crystal & space group & case & functional & remark & result & expt. \\
\hline
Ni2 Ru3 Y1 & P6/mmm & in the unit cell of YFe$_{3}$Ni$_{2}$ & DFT (PBEsol) & - & mean nearest-neighbour distance 2.485 Å; Ru-site bond length averaged over the 8 nearest neighbours 2.430 Å & - \\
Ge1 La1 O6 Ta1 & P4$_{2}$nm & - & DFT (PBEsol) & doubtful & electron band mass 1.34 m₀ & - \\
Fe5CoGa2 & Pbam & - & DFT (r2SCAN) & - & net spin moment 1.79 μB/atom & - \\
In1 La1 O4 Rb2 & P2/m & - & hybrid DFT (HSE06) & - & calculated direct gap E$_{g}$,dir 3.602 eV; harmonic average of the effective mass of holes over crystal directions 1.443 m₀ & - \\
beta-Y2NCl3 & C2/m & +1.2% uniaxial strain along [010] & DFT (r2SCAN) & - & electron band mass 1.41 m₀ & - \\
Co4 Cu1 In3 & P3m1 & - & MACE-MPA-0 (machine-learned potential) & without LO-TO splitting & highest-frequency Γ mode without LO–TO splitting 208 cm-1 & - \\
Ga1 Sb1 Se1 Te2 & R3m & 2 GPa & r²SCAN+D3(BJ) & - & N(E) within ~0.2 eV of E$_{F}$ 0.132 states/eV per atom & - \\
C10Cl8 & P21/c & - & r²SCAN+D4 & - & volume 18.2 Å3/atom & volume 17.53 Å³/atom (100 K, diffraction) \\
As2 B2 Ga1 Sb1 & Imm2 & +0.5% (100) biaxial strain & hybrid DFT (HSE06) & - & N(E) within ~0.2 eV of E$_{F}$ 0.041 states/eV per atom & - \\
Al2 Cu4 Ni1 & I4mm & - & BEEF-vdW & - & ΔH$_{f}$ -0.06 eV/atom & - \\
B1 Ga4 P5 & R3m & 6 GPa & DFT (PBEsol) & doubtful & electron band mass 0.26 m₀ & - \\
H3 Ni1 & R$\bar{3}$c & - & DFT (PBEsol) & - & volume 5.9 Å3/atom & - \\